Ba2CoWO6 (Fm-3m): calculated and measured properties

### Lattice constant a
| source | value | notes |
|---|---|---|
| expt. | 8.108 Å | diffraction |
| GGA-PBE | 8.154 Å | calculated |
| revPBE+D3 | 8.11 Å | calculated |
| BLYP | 8.268 Å | calculated |
| r²SCAN | 8.089 Å | calculated |
| r2SCAN+rVV10 | 8.07 Å | calculated |
| PBE0 | 8.106 Å | calculated |
| r2SCAN+D4 | 8.084 Å | calculated |
| revPBE | 8.222 Å | calculated |
| HSEsol | 8.024 Å | calculated |
| PBE+U | 8.194 Å | calculated |
| HSE | 8.107 Å | calculated |
| DFT-LDA | 7.928 Å | calculated |
| r2SCAN+U | 8.125 Å | calculated |
| GGA-PBEsol | 8.021 Å | calculated |

### Net moment
| source | value | notes |
|---|---|---|
| expt. | 0.21 μB | saturation moment per atom, in a saturating field, 1.6 K, pulsed-field magnetization |
| r2SCAN+U | 0 μB/atom | calculated |
| GGA-PBEsol | 0.3 μB/atom | calculated |
| GGA-PBE | 0 μB/atom | calculated |
| PBE0 | 0.3 μB/atom | calculated |
| r2SCAN+D3 | 0.3 μB/atom | calculated |
| r²SCAN | 0.3 μB/atom | calculated |
| r2SCAN0 | 0.3 μB/atom | calculated |
| B3LYP | 0.3 μB/atom | calculated |
| DFT-LDA | 0.3 μB/atom | calculated |
| PBE+U | 0.3 μB/atom | calculated |
| HSEsol | 0.3 μB/atom | calculated |
| TPSS | 0.3 μB/atom | calculated |
| HSE | 0.3 μB/atom | calculated |
| HSE03 | 0.3 μB/atom | calculated |

### Volume
| source | value | notes |
|---|---|---|
| expt. | 13.30 Å³/atom | diffraction |
| expt. | 13.33 Å³/atom | diffraction |
| DFT-LDA | 12.46 Å³/atom | calculated |
| RPBE | 14.03 Å³/atom | calculated |
| r²SCAN | 13.3 Å³/atom | calculated |
| HSE | 13.31 Å³/atom | calculated |
| PBE+D3 | 13.26 Å³/atom | calculated |
| PBE0 | 13.31 Å³/atom | calculated |
| HSEsol | 12.91 Å³/atom | calculated |
| GGA-PBE | 13.55 Å³/atom | calculated |
| BLYP | 14.13 Å³/atom | calculated |
| GGA-PBEsol | 12.9 Å³/atom | calculated |
| PBE+U | 13.76 Å³/atom | calculated |
| WC | 13.01 Å³/atom | calculated |
| revPBE+D3 | 13.34 Å³/atom | calculated |
| r2SCAN+U | 13.41 Å³/atom | calculated |